According to r2SCAN0, SrCa26O27 (Fm-3m, No. 225) has a theoretical bandgap energy of 6.39 eV.
According to PBEsol, MgGa2SiN4 (Pmn21, No. 31) has an E_f of -0.93 eV per atom.
According to r²SCAN, the (01-15) surface of Hf2Os3Al (R-3m) has a surface energy per unit area of 2.41 J/m2.
According to r2SCAN+rVV10, NbNiOs (Cmcm, No. 63) has a shear modulus μ of 82 GPa and a Young's modulus of 224 GPa.
At the r²SCAN level, Mn3Pd5Sn2(01-12) surface (R-3m, No. 166) shows a surface energy per unit area of 1.33 J/m2.
At the r²SCAN level, the (010) surface of La2Au (Pnma) shows a surface energy per unit area of 0.86 J/m2.
At the r²SCAN level, Sr4Ir6O19 (I23) shows a bulk elastic modulus of 112 GPa.
According to r²SCAN, Hf3Nb2Ge3 (P63/mcm, No. 193) has a mean E_vac for a set of vacancies of 2.24 eV.
At the r2SCAN+rVV10 level, Sc6S5 (C2/m, No. 12) shows a net magnetic moment μ of 0.00 μB per atom.
At the r²SCAN level, Cs2ZnTe2 (Ibam, No. 72) shows a ρ_calc of 4.49 g/cm^3, an energy relative to competing phases of -52 meV per atom and a cohesive energy Ec of 2.56 eV per atom.
At the HSE06 level, orthorhombic AgInS2 shows a p-type Fermi surface complexity factor calculated with the HSE06 hybrid functional of 1.2, a HSE06 hole effective mass along the lightest direction of 0.66 m₀, a largest eigenvalue of the HSE06 hole effective mass tensor of 1.83 m₀, a min[E_VB1(k) − E_VB2(k)] for the top two valence bands near the VBM (HSE06) of 0.02 eV, an assured HSE06 complexity factor for holes of 1.2 and an assured m*_DOS,h (HSE06) of 1.31 m₀.
At the r2SCAN+rVV10 level, ordered Ga0.5Al0.5Sb (P-4m2, No. 115) shows a theoretical bandgap energy of 0.74 eV.
According to r²SCAN, ordered CdGeAs1.5P0.5(210) surface (C2, No. 5) has a surface energy per unit area of 0.63 J/m2.
At the r2SCAN+rVV10 level, Ca3InSn3 (Imm2, No. 44) shows a bulk elastic modulus of 42 GPa.
At the r²SCAN level, Sc2Ni6Ge(11-2) surface (C2/m, No. 12) (no spin) shows a surface energy per unit area of 1.87 J/m2.
At the r²SCAN level, the (111) surface of spinel CuRh2S4 (Fd-3m) shows a surface energy per unit area of 0.97 J/m2.
At the r²SCAN level, MnTh4O4Se5 (I4/mmm, No. 139) shows a shear modulus μ of 52 GPa and a Young's modulus of 134 GPa.
According to r²SCAN, TaRuB (Pmma, No. 51) has a net magnetic moment μ of 0.00 μB per atom.
At the r²SCAN level, Mg4Al3Cr4SbS16(110) surface (P2/m, No. 10) shows a surface energy per unit area of 0.64 J/m2.
At the r2SCAN+U+rVV10 level, K3Ni2O4 (Cmcm, No. 63) (remark: the magnetic order is undecided) shows a net magnetic moment μ of 0.11 μB per atom.
Experiment gives Ga2O3 (C2/m) a volume of 10.44 Å³/atom (273 K, diffraction). According to r²SCAN, β-Ga2O3 (C2/m) has a cell volume per atom of 10.5 Å3/atom.
At the HSE06 level, Ca4SnN4 (P-1, No. 2) shows a theoretical Eg (direct) of 2.19 eV, a theoretical band gap including spin-orbit coupling of 2.19 eV, a ρ_calc of 3.73 g/cm^3 and an energy relative to competing phases of -57 meV per atom.
Experiment gives PbZrO3 (Pbam) a density of 8.3 g/cm³. According to r2SCAN0, PbZrO3 (Amm2, No. 38) has a theoretical Eg (direct) of 5.00 eV, a theoretical band gap including spin-orbit coupling of 4.39 eV, a ρ_calc of 7.97 g/cm^3 and an energy relative to competing phases of 56 meV per atom.
According to r²SCAN, Nd4Mg7Ge6 (C2/m, No. 12) has a cell volume per atom of 22.8 Å3/atom.
According to an estimate of Ce³⁺'s light (r2SCAN+U ΔSCF and a learned potential's force constants), BaSi(PO4)2 (C2/m, No. 12) has a predicted Stokes shift ΔS of the Ce³⁺ activator of 0.05 eV and an estimated bandwidth of each component of the Ce³⁺ emission doublet at 300 K of 96 meV.
According to r²SCAN, ordered PbHf0.75Ti0.25O3(010) surface (Pm, No. 6) has a surface energy per unit area of 1.27 J/m2.
At the r²SCAN level, TlCu3Se3 (R-3, No. 148) shows a bulk elastic modulus of 37 GPa.
According to HSE06, Na2PdS2 (Cmc21, No. 36) has a theoretical Eg (direct) of 2.61 eV and a theoretical band gap including spin-orbit coupling of 2.04 eV.
In the lab, Cs3BAs2 (monoclinic) shows a band gap of 1.8 eV (single crystal). At the r²SCAN level, Cs3BAs2 (C2/c, No. 15) shows a theoretical bandgap energy of 1.96 eV.
According to r²SCAN, Ge3P4 (P-43m) has a ρ_calc of 3.96 g/cm^3 and an energy relative to competing phases of 45 meV per atom.
At the r²SCAN level, CuAlTeSe (I212121, No. 24) shows an ε∞ (r2SCAN) of 7.85.
At the HSE06 level, Mg2As2O7·2H2O (P21/c) shows a theoretical bandgap energy of 5.81 eV.